r²SCAN run on Al₂PdIr₂MnTi₂ (P4̄m2, No. 115), (001) biaxial strain, ε = +2.4% finished: lattice parameter a = 4.350 angstrom, lattice constant c = 6.001 angstrom, mass density = 10.17 g/cc, average distance from each atom to its closest neighbor = 2.621 angstrom, minimum first-shell coordination distance d_min of Al = 2.627 angstrom, maximum distance from Al to its first-shell neighbors = 3.103 angstrom
HSE06 run on CdCu₂SiS₄ (Pmn2₁, No. 31), at 5 GPa finished: lattice parameter a = 7.508 angstrom, unit-cell edge length b = 6.343 angstrom, lattice constant c = 6.161 angstrom, mass density = 4.480 g/cc, average distance from each atom to its closest neighbor = 2.199 angstrom, minimum first-shell coordination distance d_min of Cd = 2.500 angstrom; vs measured: CdCu2SiS4 (Pmn21): a = 7.609, b = 6.481, c = 6.249 Å (single crystal, 296 K, single-crystal XRD, on the paper's own axes); CdCu2SiS4 (wurtz-stannite, Pmn21) at ambient pressure: density 4.258 g/cm³ (300 K, X-ray)
PBEsol run on Mn2N (Pbcn), no spin finished: lattice parameter a = 4.453 angstrom, unit-cell edge length b = 5.218 angstrom, lattice constant c = 4.557 angstrom, mass density = 7.773 g/cc, average distance from each atom to its closest neighbor = 1.857 angstrom; vs measured: Mn2N (phase not stated): density 6.572 g/cm³ (X-ray density)
r²SCAN run on Ta₂ScLuO₈ (P2, No. 3), (100) biaxial strain, ε = +0.75% finished: lattice parameter a = 4.882 angstrom, unit-cell edge length b = 5.754 angstrom, lattice constant c = 5.219 angstrom, mass density = 8.046 g/cc, average distance from each atom to its closest neighbor = 1.968 angstrom, minimum first-shell coordination distance d_min of Sc = 2.112 angstrom
r²SCAN run on ordered Ga₁.₂₅Al₀.₇₅NAs (R3m, No. 160) finished: lattice parameter a = 3.584 angstrom, lattice constant c = 71.27 angstrom, mass density = 4.933 g/cc, average distance from each atom to its closest neighbor = 2.114 angstrom
r²SCAN run on ScH₃ (R3̄c, No. 167), at 10 GPa finished: lattice parameter a = 4.005 angstrom, lattice constant c = 15.02 angstrom, mass density = 2.292 g/cc, average distance from each atom to its closest neighbor = 1.893 angstrom
r²SCAN run on ordered Zr₀.₈Ti₀.₂Mg (P4/mmm, No. 123), (001) biaxial strain, ε = +2% finished: lattice parameter a = 3.551 angstrom, lattice constant c = 17.01 angstrom, mass density = 4.136 g/cc, average distance from each atom to its closest neighbor = 3.021 angstrom, minimum first-shell coordination distance d_min of Ti = 2.953 angstrom, maximum distance from Ti to its first-shell neighbors = 2.953 angstrom
r²SCAN run on YAgAl (Imm2) finished: lattice parameter a = 4.590 angstrom, unit-cell edge length b = 7.138 angstrom, lattice constant c = 7.878 angstrom, mass density = 5.758 g/cc, average distance from each atom to its closest neighbor = 2.808 angstrom, shortest interatomic distance involving Ag = 2.654 angstrom